DFT results

formula & symmetry & case & functional & remark & result & measured \\
\hline
In3Zn2Sn & P4/mmm & - & SOGGA & - & lowest zone-center optical phonon frequency (negative if imaginary) 29.84 cm-1 & - \\
SrPbF$_{6}$ & Fm$\bar{3}$m, cubic & - & GGA-PBEsol & - & V/N 22 Å³/atom & SrPbF6 (P42/mmc): volume 15.20 Å³/atom (diffraction) \\
scheelite-type CaMoO4 & I41/a & +0.5% biaxial strain in the (110) plane & HSE & - & calculated E$_{gap}$ 5.1 eV & unstrained CaMoO4 (I41/a): band gap 3.87 eV (powder, optical band gap) \\
Sn$_{2}$As$_{2}$Te$_{5}$ & P$\bar{3}$m1, trigonal & - & DFT-LDA & - & bulk modulus K 45 GPa & - \\
Zr$_{2}$B & R3m, rhombohedral & - & HSE & - & calculated E$_{gap}$ 0.0 eV & - \\
ZrRuCuZn & Pmmm, orthorhombic & - & r²SCAN & - & formation energy from the elements -0.3 eV atom⁻¹ & - \\
Al$_{2}$Y & I4/mmm, tetragonal & - & optB88-vdW & - & V/N 22 Å³/atom & - \\
3R-MoS2 & R3m & -1.5% uniaxial strain along [11-20] & GFN1-xTB (tight binding) & doubtful: it relaxed to a cell whose proportions differ from the given one's by over 8% & strain energy E$_{s}$ 1.794 meV per atom; applied uniaxial stress (σ > 0 for tension) -2.177 GPa & - \\